Lattice constant a: theory against experiment

### Nd2S2Te (P-3m1)
| source | value | notes |
|---|---|---|
| GGA-PBE | 4.628 Å | calculated |
| lab | 4.611 Å | diffraction |

### PrNi5 (P6/mmm)
| source | value | notes |
|---|---|---|
| GGA-PBEsol | 4.82 Å | calculated |
| GGA-PBE | 4.991 Å | calculated |
| r²SCAN | 4.936 Å | calculated |
| lab | 4.94 Å | D2d |

### GdRu2 (P63/mmc)
| source | value | notes |
|---|---|---|
| DFT-LDA | 5.167 Å | calculated |
| HSE | 5.233 Å | calculated |
| r²SCAN | 5.269 Å | calculated |
| lab | 5.271 Å | MgZn2 type |

### 2H-TaS2 (P63/mmc)
| source | value | notes |
|---|---|---|
| rVV10 | 3.361 Å | calculated |
| PBE+D3(BJ) | 3.301 Å | calculated |
| r²SCAN+D3(BJ) | 3.32 Å | calculated |
| lab | 3.314 Å | hexagonal |

### KAsF6 (R-3)
| source | value | notes |
|---|---|---|
| r²SCAN | 7.304 Å | calculated |
| GGA-PBEsol | 7.401 Å | calculated |
| lab | 7.39 Å | single crystal, single-crystal XRD |
| lab | 7.348 Å | 291 K, diffraction |

### sulvanite-type Cu3TaS4
| source | value | notes |
|---|---|---|
| r²SCAN | 5.495 Å | calculated |
| GGA-PBEsol | 5.436 Å | calculated |
| GGA-PBE | 5.555 Å | calculated |
| lab | 5.504 Å | powder |
| lab | 5.514 Å | powder |

### ZrCo6Ge6 (P6/mmm)
| source | value | notes |
|---|---|---|
| DFT-LDA | 4.949 Å | calculated |
| GGA-PBE | 5.067 Å | calculated |
| GGA-PBEsol | 4.991 Å | calculated |
| lab | 5.061 Å | diffraction |

### fluorite-type PrH2
| source | value | notes |
|---|---|---|
| HSE | 5.547 Å | calculated |
| GGA-PBE | 5.556 Å | calculated |
| r²SCAN | 5.557 Å | calculated |
| lab | 5.518 Å | - |
| lab | 5.517 Å | fcc |
| lab | 5.51 Å | fluorite, 298 K |

### CdMoTeO6 (P-421m)
| source | value | notes |
|---|---|---|
| vdW-DF2 | 5.435 Å | calculated |
| PBE0 | 5.279 Å | calculated |
| rev-vdW-DF2 | 5.301 Å | calculated |
| lab | 5.284 Å | powder X-ray diffraction |
| lab | 5.286 Å | 293 K, diffraction |

### GdBi2O4I (P4/mmm)
| source | value | notes |
|---|---|---|
| GGA-PBEsol | 3.918 Å | calculated |
| lab | 3.926 Å | diffraction |

### CsFe2Sb2 (I4/mmm)
| source | value | notes |
|---|---|---|
| GGA-PBEsol | 3.595 Å | calculated |
| lab | 4.074 Å | - |

### Au3In2 (P-3m1)
| source | value | notes |
|---|---|---|
| GGA-PBEsol | 4.591 Å | calculated |
| GGA-PBE | 4.694 Å | calculated |
| r²SCAN | 4.625 Å | calculated |
| lab | 4.537 Å | X-ray diffraction |

### antiperovskite Ti3InC (Pm-3m)
| source | value | notes |
|---|---|---|
| GGA-PBEsol | 4.2 Å | calculated |
| lab | 4.207 Å | perovskite, carbon content approximate |
| lab | 4.199 Å | perovskite |

### NdZnSbO (P4/nmm)
| source | value | notes |
|---|---|---|
| DFT-LDA | 4.052 Å | calculated |
| lab | 4.159 Å | ZrCuSiAs type, tetragonal, 300 K, X-ray diffraction |
| lab | 4.158 Å | powder, 293 K, X-ray diffraction |

### Lu2FeGa8 (P4/mmm)
| source | value | notes |
|---|---|---|
| GGA-PBE | 4.188 Å | calculated |
| lab | 4.195 Å | Ho2CoGa8 type |

### La3Ga4Cl (I4/mcm)
| source | value | notes |
|---|---|---|
| r²SCAN | 8.195 Å | calculated |
| lab | 8.195 Å | 293 K, diffraction |